According to hybrid DFT (HSE06), Ta4Nb8O28BrF3 (Cmmm) has an E_f of -2.74 eV per atom.

According to DFT (r2SCAN), NaCu9Ge4 (I4/mcm) has an E_f of -0.03 eV per atom.

According to DFT (r2SCAN), EuMgPd (Pnma) has an E_f of -0.60 eV per atom.

At the DFT (r2SCAN) level, Ga4GeSb2Se (I-42m) shows an E_f of -0.27 eV per atom.

At the DFT (r2SCAN) level, W2O3(PO4)2 (Pnma) shows an E_f of -2.31 eV per atom.

At the r²SCAN+rVV10 level, K2AgP (Cmcm) shows an E_f of -0.44 eV per atom.

At the hybrid DFT (HSE06) level, LaAg(CO3)2 (Pmc21) shows an E_f of -1.89 eV per atom.

At the optB86b-vdW level, ZrW2O8 (C2/m) shows an E_f of -2.59 eV per atom.

At the DFT (r2SCAN) level, Mg5Ag3 (P4/mmm) shows an E_f of -0.16 eV per atom.

At the DFT (r2SCAN) level, CaTi2Rh3 (P4/mmm) shows an E_f of -0.74 eV per atom.

At the DFT (r2SCAN) level, Ba4NiRe2O12 (R3m) shows an E_f of -2.45 eV per atom.

At the hybrid DFT (HSE06) level, Lu3TaO7 (C2221) shows an E_f of -3.49 eV per atom.

At the r²SCAN+rVV10 level, CaSc2Te4 (P2/m) shows an E_f of -1.56 eV per atom.

At the DFT (r2SCAN) level, Zr31MoN32 (Pm-3m) shows an E_f of -1.89 eV per atom.

According to DFT (r2SCAN), perovskite SmCrO3 has an E_f of -3.18 eV per atom.

According to DFT (r2SCAN), Bi16MnSn15O56 (P-1) has an E_f of -1.62 eV per atom.

At the r²SCAN+rVV10 level, Tl3S4 (R-3m) shows an E_f of -0.20 eV per atom.

According to r²SCAN+rVV10, YbO (Fm-3m) has an E_f of -3.27 eV per atom.

According to r²SCAN+rVV10, LiIn(IO3)4 (P-1) has an E_f of -0.80 eV per atom.

At the DFT (r2SCAN) level, ilmenite NiTiO3 (R-3) shows an E_f of -2.48 eV per atom. Measurements on it find a formation enthalpy of -1202 kJ/mol, or -2.492 eV/atom (298 K, Kubaschewski's thermochemical tables).

At the r²SCAN+U level, Cs2CoO3 (Cmcm) shows an E_f of -1.38 eV per atom.

At the DFT (r2SCAN) level, Ba6MgHf(BO3)6 (R-3) shows an E_f of -3.07 eV per atom.

According to r²SCAN+rVV10, Cs6MgTe4 (P63mc) has an E_f of -1.28 eV per atom.

At the r²SCAN+rVV10 level, Co2AsTe2 (P63/mmc) shows an E_f of -0.17 eV per atom.

According to DFT (r2SCAN), VCuAl2 (P4/mmm) has an E_f of -0.25 eV per atom.

At the hybrid DFT (HSE06) level, ordered Sn0.5Ge0.5O2 (P21/c) shows an E_f of -1.65 eV per atom.

At the DFT (r2SCAN) level, AgCd2InS4 (I-42m) shows an E_f of -0.69 eV per atom.

At the r²SCAN+rVV10 level, SrNb2O6 (Fm-3m) shows an E_f of -3.09 eV per atom.

At the r²SCANh level, Sr2Si5N8 (Pmn21) shows an E_f of -1.41 eV per atom.

At the DFT (r2SCAN) level, ScHf (P-6m2) shows an E_f of 0.04 eV per atom.

According to DFT (r2SCAN), Ba2Ti6O13 (C2/m) has an E_f of -3.36 eV per atom.

At the DFT (r2SCAN) level, CaY2O4 (Pnma) shows an E_f of -3.62 eV per atom.